Computed values

| Compound | Space group | Case | experimental value | Theory | Remark | Result |
|---|---|---|---|---|---|---|
| alpha-gallium(III) nitride | - | - | volume = 11.52 Å³/atom (diffraction) | rev-vdW-DF2 | - | volume per atom 12 A^3/atom |
| Pt2S4Se4TiZr | C2/m, #12 | - | - | rVV10 | - | formation enthalpy -0.8 eV per atom |
| Mn2PSiY | I4mm, #107 | - | - | MACE-MPA-0 (machine-learned potential) | - | volume per atom 15 A^3/atom |
| AuIrSc4 | P4/mmm, #123 | - | - | GGA-PBEsol | doubtful | magnetic moment per atom 0.2 μB per atom |
| Ga2AlPSb2 | Imm2 | on the lattice of Ga2AlPAs2 | - | r²SCAN | - | computed energy gap 0.6 eV |
| orthorhombic tridymite (silicon dioxide) | C2221, #20 | P = 3 GPa | SiO2 (C2221) at ambient pressure: volume = 15.08 Å³/atom (diffraction) | MACE-MPA-0 (machine-learned potential) | - | volume per atom 14 A^3/atom |
| AsSSe2Zn | P-1, #2 | - | - | HSE06+D3(BJ) | - | compression modulus 38 GPa |
| DyNaS2 | R-3m, #166 | - | - | HSE | - | magnetic moment per atom 1.2 μB per atom |
| Ba2O3Sc | Immm, #71 | +1.5% [001] uniaxial strain, lateral dimensions fixed | - | r²SCAN | without LO-TO splitting | top zone-centre optical mode 441 cm⁻¹ |
| Ag4PdYb | F-43m, #216 | - | - | r²SCAN | doubtful | mean density of states in a window of roughly ±0.2 eV centred on E_F 1.367 states/eV per atom |
| MoTaTiW | F-43m, #216 | - | - | GGA-PBEsol | - | computed energy gap 0.0 eV |
| C40 tantalum disilicide | P6422, #181 | - | resistivity = 46.1 μΩ cm (bulk cast sputtering target) | r²SCAN | - | resistivity ρ at 300 K 30 μΩ cm |
| Al2Se3 (aluminium selenide) | Cc, #9 | (001)-plane biaxial strain: -1% | unstrained Al2Se3 (Cc): volume = 24.63 Å³/atom (diffraction) | HSE | - | volume per atom 25 A^3/atom |
| CSi5 | Imm2 | - | - | PET-OMAD-S (machine-learned potential) | - | Voigt–Reuss–Hill shear modulus 67.67 GPa; VRH Young's modulus 169.5 GPa; polycrystalline Poisson's ratio ν (Hill average) 0.252; empirically estimated Vickers hardness 10.22 GPa; polycrystalline longitudinal sound velocity 8.845 km/s; polycrystalline shear wave velocity 5.093 km/s |
| Fr4AuBr3 | Cmmm | - | - | r²SCAN | - | formation enthalpy -1.6 eV per atom |
| AuBiOTe | Cmme, #67 | P = 1.5 GPa | - | HSE | without LO-TO splitting | top zone-centre optical mode 384 cm⁻¹ |
| Co6MoTa | P-6m2, #187 | at the lattice parameters of TaMoRh6 | - | r²SCAN | doubtful | average nearest-neighbour interatomic distance 2.658 Å; Co-site bond length averaged over the 12 nearest neighbours 2.714 Å |
| MoO3Y | Pnma, #62 | +2.4% [001] uniaxial strain | - | GGA-PBEsol | not the ground state | magnetic moment per atom 0.2 μB per atom |
| GaGeZn2 | R3m, #160 | at the lattice parameters of GaAl2Ge | - | r²SCAN | - | mean density of states in a window of roughly ±0.2 eV centred on E_F 0.385 states/eV per atom; mean Fermi velocity ⟨v_F⟩ 10.98 10⁵ m/s; direction-averaged Drude plasma frequency 8.657 eV; ħω_p,ab 7.947 eV; Drude plasma energy ħω_p along the c axis 9.926 eV; directionally averaged resistivity–mean free path product 8.001 10⁻¹⁶ Ω m² |
| L12 titanium trialuminide | Pm-3m, #221 | +1% [110] uniaxial strain, lateral dimensions fixed | unstrained TiAl3 (phase not stated): band gap = 0 eV (metallic, no gap) | HSE | - | computed energy gap 0.0 eV |
| Ga6HfNi2Zr3 | R3m, #160 | - | - | SevenNet-0 (machine-learned potential) | - | volume per atom 16 A^3/atom |
| Be5Cu | F-43m, #216 | - | - | HSE | - | mean density of states in a window of roughly ±0.2 eV centred on E_F 0.125 states/eV per atom; Voigt–Reuss–Hill shear modulus 142.8 GPa; VRH Young's modulus 313.3 GPa; stiffness matrix element C11 318.9 GPa; stiffness matrix element C12 34.96 GPa; stiffness matrix element C44 143.3 GPa |
| AlCaGa3O7 | P1, #1 | +1% [010] uniaxial strain | - | HSE | - | volume per atom 13 A^3/atom |
| CuFrO2 | Cmcm, #63 | - | - | GGA-PBEsol | doubtful | average high-frequency dielectric constant 4.243; zero-frequency electronic refractive index (directional average) 2.060 |